First-principles data

1. YIn3 [P63/mmc]: DFT-HSE06 average volume per atom 24.8 Å^3/atom; vs observed: YIn3 (Pm-3m): volume = 24.33 Å³/atom (diffraction)